Simulation summary

Zr₄TaNbMo₂N₈ in Fmm2, (001) biaxial strain, ε∥ = +3%, ε⊥ = 0 by PBEsol -> calculated energy band gap 0.00 eV
Ti2VCu3 in P3m1, at 4 GPa by LDA -> calculated energy band gap 0.00 eV
SnCSi₆ in P4̄2m, +0.75% strain applied along the [001] axis by RPBE -> calculated energy band gap 0.00 eV
CuAu-I ordered InGaAs₂ by PW91 -> calculated energy band gap 0.00 eV; vs experimental value: Ga0.5In0.5As (alloy, F-43m): band gap = 0.75 eV
scandium orthoniobate in Pmn2₁ by HSE06 -> calculated energy band gap 3.88 eV; vs experimental value: ScNbO4 (monoclinic wolframite-type, P2/c): band gap = 4.8 eV (powder, UV-vis diffuse reflectance)
Sc₂InY₂N₅ in R3̄m by LAK -> calculated energy band gap 1.16 eV
InGaAlN₃ in Imm2 by r2SCAN+D3(BJ) -> calculated energy band gap 1.60 eV
Sc2InN3 in Immm, -2.4% uniaxial strain along [100] by HSE06 -> calculated energy band gap 2.17 eV
K₂BrI in P4/mmm, shear strain of +6.75% between the [100] and [001] directions by GW (G0W0 from PBE) -> calculated energy band gap 5.06 eV
lanthanum iron oxide in R3̄c, at 4 GPa by WC -> calculated energy band gap 0.00 eV
BaAl₂SnO₆ in R32 by PBE+U -> calculated energy band gap 0.31 eV
LaRh₃B in Pm3̄m by PBEsol -> calculated energy band gap 0.00 eV; vs experimental value: band gap = 0 eV (a metal, no gap)
In₃GaTeSe₃ in P3m1, under biaxial strain of -1.2% in the (0001) plane by HSE06 -> calculated energy band gap 0.83 eV
GeSiN₂O in Cm, +3% strain along the [010] axis, no transverse cell relaxation by HSE06@PBE -> calculated energy band gap 4.49 eV
BVO₄ in I4̄ by GW (G0W0 from PBE) -> calculated energy band gap 5.17 eV
Co2RuCu in P-6m2 by LDA -> calculated energy band gap 0.00 eV
WS2, sheet, on the lattice of WSe2 by LAK -> calculated energy band gap 0.86 eV
CoNiGeSi in P21, -0.8% biaxial strain in the (001) plane by WC -> calculated energy band gap 0.00 eV
Sc₃Al₂GaN₆ in Pmm2 by HSE06 -> calculated energy band gap 2.08 eV
HgZn₃S₄ in P3m1, under biaxial strain of +1.5% in the (0001) plane by HSE06@PBE -> calculated energy band gap 1.77 eV
Sn₃GeSi₂N₈ in Pm, -1% strain applied along the [001] axis by HSE06@PBE -> calculated energy band gap 2.34 eV
hafnium(IV) silicate in I4̄m2, under biaxial strain of -1.5% in the (001) plane by HSE06@PBE -> calculated energy band gap 5.77 eV; vs experimental value: unstrained HfSiO4 (amorphous): band gap = 6.0 eV
ZrTiPb₂ in Pmma, +3% strain applied along the [100] axis by LDA -> calculated energy band gap 0.00 eV
NbPI in P6̄m2, at 1.5 GPa by LDA -> calculated energy band gap 0.00 eV